Calculated properties

Compound, Space group, Theory, Remark, Result, measured
GdAlF₆, R3̄, r²SCAN+rVV10, -, largest atomic magnetic moment 6.85 μB; saturation magnetization 0.77 T; energy gain of the FM state over the most stable alternative spin configuration 0.0 meV per magnetic atom, -
NiV₅N₄, P6̄m2, PBE, -, largest atomic magnetic moment 0.25 μB; saturation magnetization 0.11 T; magnitude of the spin polarisation of the Fermi-level density of states 7 %; energy gain of the FM state over the most stable alternative spin configuration 0.0 meV per magnetic atom, -
cubic perovskite LaCoO₃, -, PBE, -, largest atomic magnetic moment 1.29 μB; saturation magnetization 0.31 T; magnitude of the spin polarisation of the Fermi-level density of states 84 %; energy gain of the FM state over the most stable alternative spin configuration 52 meV per magnetic atom, "LaCoO3 (phase not stated): saturation moment per atom = 0.14 μB (film, 10 K, epitaxially strained on LSAT(111))"
Ca₂FeCrO₄, I4/mmm, r2SCAN, -, largest atomic magnetic moment 3.34 μB; saturation magnetization 0.00 T; energy gain of the FM state over the most stable alternative spin configuration -118.8 meV per magnetic atom, -
CsCoCrCl₆, F4̄3m, r2SCAN, -, largest atomic magnetic moment 2.84 μB; saturation magnetization 0.31 T; energy gain of the FM state over the most stable alternative spin configuration 12 meV per magnetic atom, -
ZnVO₃, I4mm, r2SCAN, -, largest atomic magnetic moment 0.70 μB; saturation magnetization 0.00 T; energy gain of the FM state over the most stable alternative spin configuration -9.7 meV per magnetic atom, -
CuF₃, Pm3̄m, r2SCAN, -, largest atomic magnetic moment 1.07 μB; saturation magnetization 0.00 T; energy gain of the FM state over the most stable alternative spin configuration -326 meV per magnetic atom, -
CaFeN2, I-42d, r2SCAN, -, largest atomic magnetic moment 2.40 μB; saturation magnetization 0.00 T; magnitude of the spin polarisation of the Fermi-level density of states 0.0 %; energy gain of the FM state over the most stable alternative spin configuration -397 meV per magnetic atom, -
RbCuF₃, C222₁, r2SCAN, -, largest atomic magnetic moment 0.74 μB; saturation magnetization 0.00 T; energy gain of the FM state over the most stable alternative spin configuration -23 meV per magnetic atom, -
BaGd₃O₄N, Cmc2₁, PBE, -, largest atomic magnetic moment 6.78 μB; saturation magnetization 0.00 T; energy gain of the FM state over the most stable alternative spin configuration -7 meV per magnetic atom, -
tetragonal Heusler Rh₂CoSb, -, r2SCAN, -, largest atomic magnetic moment 1.98 μB; saturation magnetization 0.44 T; magnitude of the spin polarisation of the Fermi-level density of states 5 %; energy gain of the FM state over the most stable alternative spin configuration 110 meV per magnetic atom, "ordered moment = 1.95 μB (single crystal, for Co, 25 K, XMCD sum rules), saturation moment per atom = 0.65 μB (tetragonal D0_22 Heusler, single crystal, 2 K, magnetometry)"
TlMnO₃, Pnma, r²SCAN+U, -, largest atomic magnetic moment 3.51 μB; saturation magnetization 0.81 T; magnitude of the spin polarisation of the Fermi-level density of states 83 %; energy gain of the FM state over the most stable alternative spin configuration 25 meV per magnetic atom, -
CsMn₃CuAs₃, Pmm2, r2SCAN, the magnetic order is undecided, largest atomic magnetic moment 3.91 μB; saturation magnetization 0.26 T; magnitude of the spin polarisation of the Fermi-level density of states 77 %; energy gain of the FM state over the most stable alternative spin configuration -260.6 meV per magnetic atom, -
Li₇U₂N₆, Cmmm, r2SCAN, -, largest atomic magnetic moment 0.44 μB; saturation magnetization 0.00 T; magnitude of the spin polarisation of the Fermi-level density of states 0.0 %; energy gain of the FM state over the most stable alternative spin configuration -6 meV per magnetic atom, -
Mn₄FeIr, P4/mmm, r2SCAN, -, largest atomic magnetic moment 3.70 μB; saturation magnetization 0.19 T; magnitude of the spin polarisation of the Fermi-level density of states 55 %; energy gain of the FM state over the most stable alternative spin configuration -190 meV per magnetic atom, -
Mn₄Ni₃Cu₃Si₂, P6̄m2, r2SCAN, -, largest atomic magnetic moment 3.91 μB; saturation magnetization 0.00 T; magnitude of the spin polarisation of the Fermi-level density of states 0.0 %; energy gain of the FM state over the most stable alternative spin configuration -91 meV per magnetic atom, -
Hf₅NiSb₂, I4/mcm, r2SCAN, -, largest atomic magnetic moment 0.51 μB; saturation magnetization 0.11 T; magnitude of the spin polarisation of the Fermi-level density of states 18 %; energy gain of the FM state over the most stable alternative spin configuration 21 meV per magnetic atom, -
LaMn₂SiN, Cmcm, r2SCAN, -, largest atomic magnetic moment 2.96 μB; saturation magnetization 0.00 T; energy gain of the FM state over the most stable alternative spin configuration -189 meV per magnetic atom, -
La₂CoNiI, P6̄m2, r2SCAN, the magnetic order is undecided, largest atomic magnetic moment 1.21 μB; saturation magnetization 0.00 T; magnitude of the spin polarisation of the Fermi-level density of states 0.0 %; energy gain of the FM state over the most stable alternative spin configuration -2 meV per magnetic atom, -
Zr₄CoSi, I422, r2SCAN, -, largest atomic magnetic moment 1.26 μB; saturation magnetization 0.00 T; magnitude of the spin polarisation of the Fermi-level density of states 0.0 %; energy gain of the FM state over the most stable alternative spin configuration -59 meV per magnetic atom, -
RbKCu₂F₆, P4/mcc, r2SCAN, -, largest atomic magnetic moment 0.72 μB; saturation magnetization 0.00 T; energy gain of the FM state over the most stable alternative spin configuration -56 meV per magnetic atom, -
KNaMn₂O₄, P2₁/m, r²SCAN+U+rVV10, -, largest atomic magnetic moment 3.31 μB; saturation magnetization 0.00 T; energy gain of the FM state over the most stable alternative spin configuration -42.2 meV per magnetic atom, -
Cs₃NiO₂(O₂)₂, C2/c, r²SCAN+U, -, largest atomic magnetic moment 0.79 μB; saturation magnetization 0.15 T, -
Ni5F12, P312, r²SCAN+U, -, largest atomic magnetic moment 1.74 μB; saturation magnetization 0.00 T; energy gain of the FM state over the most stable alternative spin configuration -20 meV per magnetic atom, -
Ni₃SiO₅, P3̄1m, r²SCAN+U, -, largest atomic magnetic moment 1.66 μB; saturation magnetization 0.00 T; energy gain of the FM state over the most stable alternative spin configuration -54.6 meV per magnetic atom, -
KRh₂Te₂, I4/mmm, r2SCAN, -, largest atomic magnetic moment 0.38 μB; saturation magnetization 0.08 T; magnitude of the spin polarisation of the Fermi-level density of states 22 %; energy gain of the FM state over the most stable alternative spin configuration 0.0 meV per magnetic atom, -
Mn2CrRuO6, R3, r²SCAN+U, -, largest atomic magnetic moment 3.96 μB; saturation magnetization 0.44 T; energy gain of the FM state over the most stable alternative spin configuration -1 meV per magnetic atom, -
NaSr2RhO6, P21/c, PBEsol, the magnetic order is undecided, largest atomic magnetic moment 0.68 μB; saturation magnetization 0.00 T; magnitude of the spin polarisation of the Fermi-level density of states 0.0 %; energy gain of the FM state over the most stable alternative spin configuration 0.0 meV per magnetic atom, -
Sr4Fe2O7, C2/m, r²SCAN+U, -, largest atomic magnetic moment 3.81 μB; saturation magnetization 0.00 T; energy gain of the FM state over the most stable alternative spin configuration -62.5 meV per magnetic atom, -
LiNiFe3O6, C2, r²SCAN+U, -, largest atomic magnetic moment 3.97 μB; saturation magnetization 1.37 T; energy gain of the FM state over the most stable alternative spin configuration -60 meV per magnetic atom, -
Mn₄B₃C, Amm2, PBE, -, largest atomic magnetic moment 1.71 μB; saturation magnetization 0.00 T; magnitude of the spin polarisation of the Fermi-level density of states 0.0 %; energy gain of the FM state over the most stable alternative spin configuration -12 meV per magnetic atom, -
MoCl3, Pmmn, r²SCAN+rVV10, -, largest atomic magnetic moment 1.75 μB; saturation magnetization 0.00 T, -